{"formula": "SRO (SrRuO3)", "sg": "I4/mcm, No. 140", "case": "-0.5% biaxial strain parallel to (001)", "xc": "GGA-PBEsol", "ε⊥ (normal to the (001) plane) [%]": 0.421}
{"formula": "MgNiH2", "sg": "P4/mmm, No. 123", "case": "+3% biaxial strain parallel to (001)", "xc": "GGA-PBE", "electronic density of states near the Fermi level (within about 0.2 eV) [states/eV per atom]": 0.180, "mean Fermi speed [10⁵ m/s]": 7.656, "mean in-plane stress σ∥ (positive = tensile) [GPa]": 6.438}
{"formula": "hexagonal zinc selenide", "case": "-2.4% biaxial strain parallel to (10-10)", "measured": "unstrained ZnSe (zinc blende, F-43m): highest zone-centre phonon 205 cm⁻¹ (powder, 300 K, Raman scattering)", "xc": "GGA-PBE", "remark": "without LO-TO splitting", "ω_max(Γ) [1/cm]": 218}
{"formula": "MoGa", "sg": "Cmcm, No. 63", "xc": "r²SCAN", "electronic density of states near the Fermi level (within about 0.2 eV) [states/eV per atom]": 0.738, "mean Fermi speed [10⁵ m/s]": 3.902}
{"formula": "YGaN2", "sg": "P-4m2", "xc": "GGA-PBEsol", "me* [m_0]": 0.21}
{"formula": "ferroelectric lithium tantalate", "sg": "R3c, No. 161", "measured": "volume 10.57 Å³/atom (293 K, diffraction)", "xc": "GGA-PBE", "atomic volume [Å3/atom]": 11}
{"formula": "NaLiBa2As2", "sg": "P-62m, No. 189", "case": "+1.5% biaxial strain parallel to (10-10)", "xc": "GGA-PBE", "me* [m_0]": 0.18}
{"formula": "NaLaZr2O6", "sg": "Imm2, No. 44", "case": "sheared by +5.4% between the [010] and [001] axes", "xc": "GGA-PBE", "strain energy [meV atom⁻¹]": 8.250, "σ_shear [GPa]": 3.540}